{"formula": "BaGeAs2O8", "sg": "C2/m", "case": "+0.8% biaxial strain in the (001) plane", "xc": "PBEsol+D3", "calculated energy band gap [eV]": 3.00}
{"formula": "1T-NbS2", "case": "-1.5% uniaxial deformation along [0001], cell otherwise fixed", "xc": "mBEEF", "DOS within ~0.2 eV of E_F [states/eV per atom]": 0.603, "mean carrier speed at the Fermi energy [10⁵ m/s]": 4.496}
{"formula": "ordered AlP0.5As0.25Sb0.25", "sg": "P3m1", "xc": "PBEsol", "polycrystalline transverse sound velocity [km s⁻¹]": 3.346, "θ_D from the mean sound velocity [K]": 389.8}
{"formula": "ordered Al1.5Ga0.5Se3", "sg": "Cm", "case": "+1.5% isotropic strain within the (001) plane", "xc": "r2SCAN", "cell volume per atom [Å^3/atom]": 28.5}
{"formula": "CuAgBiO3", "sg": "Pc", "xc": "r2SCAN", "cell volume per atom [Å^3/atom]": 14.1}
{"formula": "Cs2GeCl2At2", "sg": "I4/mmm", "xc": "PBEsol", "heat of formation [eV/atom]": -1.31}
{"formula": "PbMn2S6", "sg": "P-31m", "xc": "SevenNet-l3i5 (machine-learned potential)", "remark": "not the ground state; doubtful: it relaxed to a cell whose proportions differ from the given one's by over 8%", "Hill-averaged shear modulus G_H [GPa]": 13.77, "modulus of elasticity (Hill average) [GPa]": 37.63, "elastic stiffness c11 [GPa]": 85.36, "elastic stiffness c12 [GPa]": 55.81, "elastic stiffness c13 [GPa]": 35.17, "elastic stiffness c33 [GPa]": 43.35}
{"formula": "β-Li3TaO4", "case": "ε_[001] = +1%, uniaxial", "xc": "MACE-MPA-0 (machine-learned potential)", "cell volume per atom [Å^3/atom]": 9.7, "expt.": "unstrained Li3TaO4 (C2/c): volume 9.43 Å³/atom (293 K, diffraction)"}